Simulation summary

In3GaP4 (P3m1), -1% uniaxial strain along [1-100] by HSE06@PBE -> theoretical band gap 1.1 eV [observed: In0.75Ga0.25P (P63mc): band gap = 1.6 eV (nanostructure, 10 K, photoluminescence assigned to band-to-band emission)]
MoSSe (P-3m1), -4.5% biaxial strain in the (0001) plane, other dimensions held by GFN1-xTB (tight binding) (remark: doubtful: it relaxed to a cell whose proportions differ from the given one's by over 8%) -> theoretical band gap 1.1 eV [observed: MoSSe (P3m1): band gap = 1.96 eV (film, 1 layer, 13 K, scanning tunnelling spectroscopy)]
L10 PtPd (P4/mmm, no. 123), +0.75% biaxial strain parallel to (001) by r²SCAN -> theoretical band gap 0.0 eV
EuIn$_{2}$Si$_{2}$ (P4mm, no. 99), -2.4% [001] uniaxial strain by PBEsol -> theoretical band gap 0.0 eV
GeNBr, nanosheet by HSE06 -> theoretical band gap 2.6 eV
Na$_{2}$MgSiO$_{4}$ (C222$_{1}$, no. 20) by LDA -> theoretical band gap 3.7 eV
anatase TiO2 (I41/amd) by r²SCANh -> theoretical band gap 3.3 eV [observed: band gap = 3.23 eV (anatase)]
zinc-blende CdSe (F$\bar{4}$3m, no. 216) by HSE06 -> theoretical band gap 1.6 eV [observed: band gap = 1.7 eV (sphalerite, 300 K, direct)]
La$_{3}$ScIn$_{4}$ (I4mm, no. 107) by PBE -> theoretical band gap 0.0 eV
Sc$_{2}$InN$_{3}$ (P$\bar{3}$m1, no. 164) by MS2 -> theoretical band gap 1.3 eV
TaNbO$_{5}$ (Pm, no. 6) by GW (G0W0@PBE) -> theoretical band gap 3.0 eV
β-SrBr$_{2}$ (Fm$\bar{3}$m, no. 225) by HSE06@PBE -> theoretical band gap 5.4 eV